{"formula": "LiCoO2", "sg": "No. 227", "xc": "r²SCAN+U", "average linear thermal expansion coefficient at 300 K from r2SCAN+U in the full quasi-harmonic approximation [ppm/K]": 10.2, "proportion of the positive part of the thermal expansion coefficient α at 300 K cancelled by phonons with Grüneisen parameter γ < 0, from r2SCAN with a Hubbard U correction [%]": 0.0, "expt.": "LiCoO2 (R-3m): linear thermal expansion coefficient = 13 10⁻⁶/K (polycrystal, 95% dense, 323 to 673 K, dilatometry)"}
{"formula": "Mn3Al8O18", "sg": "R-3", "xc": "r²SCAN+U", "average linear thermal expansion coefficient at 300 K from r2SCAN+U in the full quasi-harmonic approximation [ppm/K]": 5.7, "proportion of the positive part of the thermal expansion coefficient α at 300 K cancelled by phonons with Grüneisen parameter γ < 0, from r2SCAN with a Hubbard U correction [%]": 0.0}